As measured, unstrained NiMoO4 (C2/m) has an ordered moment of 1.62 μB (for Ni, 1.5 K, neutron powder diffraction).
Task: estimate the r2SCAN+rVV10 result for alpha-NiMoO4 (C2/m) (+1.6% biaxial strain in the (100) plane).
Answer: max. atomic spin moment ms 1.662 μ_B, E_strained − E_unstrained 4.273 meV/atom and average of the two in-plane principal stresses (tension taken as positive) 3.539 GPa

Task: estimate the HSE06 result for MgZn3Hg2Te6 (C2, no. 5) ((001) biaxial strain, ε = -0.8%).
Answer: theoretical energy band gap 1.52 eV

Q: What does OFR2 give for L10 TiIr (ε = -2.4% along [001], all other strain components zero) (remark: doubtful)?
A: The E_strained − E_unstrained is 10.88 meV/atom.

Task: estimate the r²SCAN result for Ni4Mo3WO16 (C2).
Answer: magnetic moment 0.33 μB/atom

Q: What does LDA give for ordered Mg0.25Zn0.75S0.25Se0.75 (P3m1, no. 156)?
A: The formation energy per atom is -0.82 eV atom⁻¹.

Task: estimate the MS2 result for GaB3N3As (P3m1, no. 156) (remark: doubtful: it includes the strain energy of another functional's geometry).
Answer: formation energy per atom -0.12 eV atom⁻¹

Q: What does PET-OMat-S (machine-learned potential) give for Ti2FeCu9 (P4/mmm, no. 123)?
A: The formation energy per atom is 0.13 eV atom⁻¹.

Task: estimate the r²SCAN result for Hf3Co8Au (R3m, no. 160).
Answer: crystal density 12.44 g/cm³, mean nearest-neighbour (NN) spacing 2.525 angstrom, lattice constant a 4.849 angstrom, length of lattice vector c 23.68 angstrom and mean Au-site bond distance (CN = 16) 2.866 angstrom

Task: estimate the r²SCAN result for NaClF (I4/mmm, no. 139).
Answer: electron effective mass m* 1.10 m0

Experimentally, SnO2 (Pbcn) has a = 4.714, b = 5.727, c = 5.214 Å (powder, X-ray diffraction, on the paper's own axes). Experimentally, unstrained SnO2 (P42/mnm) has a density of 6.99 g/cm³.
Q: What does HSE06 give for scrutinyite-type tin dioxide (+2.4% strain applied along the [001] axis)?
A: The lattice constant a is 4.669 angstrom, the lattice parameter b is 5.726 angstrom, the length of lattice vector c is 5.357 angstrom, the crystal density is 6.989 g/cm³, the mean nearest-neighbour (NN) spacing is 2.037 angstrom and the minimum first-shell coordination distance d_min of Sn is 2.037 angstrom.

Q: What does LDA give for MoPt2 (Immm) (at 8 GPa)?
A: The near-Fermi-level density of states (DOS, window half-width ≈ 0.2 eV) is 0.586 states/eV per atom and the mean magnitude of the group velocity on the Fermi surface is 5.560 10⁵ m/s.

Task: estimate the PBEsol result for PbGe2Se3 (P21/m, no. 11).
Answer: theoretical energy band gap 0.00 eV

Q: What does AM05 give for LiMgPdPb (F-43m, no. 216)?
A: The volume is 17.8 Å3/atom.

Task: estimate the r²SCAN result for Ag3AsS4 (Pmn21).
Answer: electron effective mass m* 0.17 m0

Task: estimate the PET-OMat-S (machine-learned potential) result for InGa2Al2P5 (I-4m2) (-3% biaxial strain in the (001) plane).
Answer: E_strained − E_unstrained 15.43 meV/atom and average of the two in-plane principal stresses (tension taken as positive) -3.897 GPa

Task: estimate the HSE06+D3 result for ferroelectric thiourea (CH4N2S).
Answer: volume 10.9 Å3/atom

Q: What does SCAN give for LaBi (lanthanum bismuthide) (P4/mmm, no. 123) (remark: doubtful)?
A: The near-Fermi-level density of states (DOS, window half-width ≈ 0.2 eV) is 0.391 states/eV per atom and the mean magnitude of the group velocity on the Fermi surface is 3.754 10⁵ m/s.

Task: estimate the r2SCAN+D3(BJ) result for Cs2NaNF6 (Fm-3m, no. 225).
Answer: electron effective mass m* 1.63 m0

Q: What does rVV10 give for C14H12N2S4 (P-1) (at 8 GPa)?
A: The lattice constant a is 3.624 angstrom, the lattice parameter b is 8.298 angstrom, the length of lattice vector c is 9.823 angstrom, the crystal density is 1.995 g/cm³, the mean nearest-neighbour (NN) spacing is 1.199 angstrom and the minimum first-shell coordination distance d_min of C is 1.081 angstrom.

Q: What does r²SCAN give for Sr3GeO (Pnma) (+1.5% biaxial strain in the (001) plane)?
A: The electron effective mass m* is 0.21 m0.

Q: What does SevenNet-l3i5 (machine-learned potential) give for Mn6NO (R-3, no. 148) (remark: not the ground state)?
A: The elastic stiffness constant C44 is 130.4 GPa, the polycrystalline Poisson's ratio ν (Hill average) is 0.234, the longitudinal sound velocity vl (polycrystalline) is 6.822 km s⁻¹, the polycrystalline transverse sound velocity is 4.022 km s⁻¹ and the θD from elastic constants is 584.7 K.

Q: What does r²SCAN give for SrCoPdO6 (P-31m, no. 162) (-2% strain applied along the [0001] axis) (remark: doubtful: a missing or small moment may come from starting with too little spin, or none)?
A: The near-Fermi-level density of states (DOS, window half-width ≈ 0.4 eV) is 0.615 states/eV per atom and the near-EF spin polarization is -29.63 %.

Task: estimate the rVV10 result for CF2OS (P21/c, no. 14) ((010) biaxial strain, ε = -0.75%) (remark: doubtful).
Answer: harmonic average of the effective mass of holes over crystal directions 2.966 m0

Measurements on USbTe (P4/nmm) find a saturation moment per atom of 0.6433 μB (2 K, vibrating-sample magnetometry).
Task: estimate the MVS result for USbTe (I4/mmm).
Answer: magnetic moment 0.92 μB/atom

Task: estimate the CHGNet 0.3.0 (machine-learned potential) result for Ag8Li (P-3m1) (-1.5% uniaxial strain along [0001]).
Answer: E_strained − E_unstrained 0.751 meV/atom and applied uniaxial stress (σ > 0 for tension) -0.980 GPa

Q: What does MACE-MPA-0 (machine-learned potential) give for IrPTe (Pmn21, no. 31)?
A: The volume is 19.7 Å3/atom.

In experiments on unstrained S (Fddd), the band gap is 2.6 eV (300 K).
Task: estimate the evGW0@r2SCAN result for cyclododecasulfur (sulfur) ((010) biaxial strain, ε = +0.8%).
Answer: theoretical energy band gap 3.84 eV

Task: estimate the PBEsol result for Zr2AgNi3In2 (P-4m2).
Answer: near-Fermi-level density of states (DOS, window half-width ≈ 0.2 eV) 0.664 states/eV per atom, Voigt–Reuss–Hill shear modulus 48.95 GPa, Hill-averaged Young's modulus 132.1 GPa, elastic stiffness constant C11 226.3 GPa, elastic stiffness constant C12 86.00 GPa and elastic stiffness constant C13 127.5 GPa

Q: What does PET-OMAD-S (machine-learned potential) give for Pb3HgS4 (P4/mmm, no. 123) (remark: without LO-TO splitting)?
A: The highest optical phonon frequency at Γ is 251 cm-1.

Q: What does HSE06 give for BeCaO2 (I-42d)?
A: The lattice constant a is 5.013 angstrom, the length of lattice vector c is 6.472 angstrom, the crystal density is 3.311 g/cm³, the mean nearest-neighbour (NN) spacing is 1.828 angstrom, the minimum first-shell coordination distance d_min of Be is 1.668 angstrom and the distance from Be to its farthest first-shell neighbor is 1.668 angstrom.

As measured, unstrained SiC (3C, F-43m) has a smallest direct gap of 6.0 eV (298 K).
Q: What does PBEsol give for 87R-silicon carbide (R3m, no. 160) (+0.75% strain applied along the [1-100] axis)?
A: The theoretical min. direct gap is 2.964 eV.

Q: What does v2-sregTM give for Hf2TlC (P63/mmc) (+3% uniaxial strain along [0001])?
A: The near-Fermi-level density of states (DOS, window half-width ≈ 0.2 eV) is 0.239 states/eV per atom.